DFT results

| compound | symmetry | theory | result | expt. |
|---|---|---|---|---|
| Cs4BeP2 | R-3m | r2SCAN+rVV10, fully quasi-harmonic | orientationally averaged coefficient of linear thermal expansion α$_L$ at 300 K from fully quasiharmonic r²SCAN calculations 30.3 ppm/°C | - |
| ordered SiTe$_{0.5}$S$_{1.5}$ | C2, monoclinic | r²SCAN | volume per atom 25.8 Å³ per atom | - |
| Na$_4$PtH$_4$ | I4/m, tetragonal | r2SCAN+rVV10 | magnetic moment 0.05 μB/atom | - |
| LiCa$_3$N | Pm$\bar{3}$m, cubic | phonons alone in r2SCAN, at 300 K | electron λ$_{mfp}$ (300 K, r2SCAN) 9.2 nm | - |
| ZrTi3H4 | Cmmm | GGA-PBEsol | frequency of the softest optical mode at the Brillouin-zone center 145 cm⁻¹; highest Γ-point phonon frequency without LO–TO splitting 1425 cm⁻¹; frequency of H vibrating in phase with its periodic images 1312 cm⁻¹ | - |
| KNi$_2$As | P6$_3$/mmc, hexagonal | r²SCAN | volume per atom 20.4 Å³ per atom | - |
| ZrPdSb | Pnma | r²SCAN | spin polarization of the current (negative for minority spin) 0.0 %; lowest plasma frequency ω$_p$ along any direction 2.00 eV; largest plasma energy ħω_p along any direction 2.87 eV; ρλ product 28.4 10⁻¹⁶ Ω m²; ρ × λ (best axis) 21.6 10⁻¹⁶ Ω m²; resistivity scaling figure of merit ρ$_0$ × λ (worst axis) 40.1 10⁻¹⁶ Ω m² | - |
| ScTi$_2$Ir$_2$B$_2$ | Cmmm, orthorhombic | r²SCAN | mass density 10.30 g/cc; E$_{compound}$ − E$_{competing}$ phases 34 meV atom⁻¹; atomisation energy per atom 6.75 eV per atom; DOS at the Fermi level 0.32 per eV per atom | - |
| NaRhS$_2$ | R3m, rhombohedral | r²SCAN | magnetic moment 0.00 μB/atom | - |
| LiNbO3-type MgSnO$_3$ | - | r²SCAN | magnetic moment 0.00 μB/atom | - |
| FeN | F$\bar{4}$3m, cubic | r²SCAN | volume per atom 10.9 Å³ per atom | volume 9.99 Å³/atom (diffraction) |
| Ti$_2$AlB$_2$ | Cmmm, orthorhombic | r²SCAN | formation energy -0.83 eV per atom | - |
| ordered K$_{0.5}$Na$_{0.5}$MgAs | P4mm, tetragonal | r2SCAN+rVV10 | volume per atom 24.7 Å³ per atom | - |
| BaMg$_3$In | I4mm, tetragonal | r²SCAN | width of the photon-energy interval showing hyperbolic behaviour 0.00 eV; C*$_{ab}$ 6; L* 80; red–green coordinate a* 5; yellowness (b*) -1; lowest plasma energy E$_p$ over electric-field directions 3.71 eV | - |
| KNaTiO3 | C2/c | r²SCAN | mass density 3.07 g/cc; E$_{compound}$ − E$_{competing}$ phases -18 meV atom⁻¹; atomisation energy per atom 5.20 eV per atom | - |
| Pb$_2$ZnO$_2$I$_2$ | C2/m, monoclinic | r2SCAN+rVV10 | mass density 7.61 g/cc; E$_{compound}$ − E$_{competing}$ phases 52 meV atom⁻¹; atomisation energy per atom 3.49 eV per atom | - |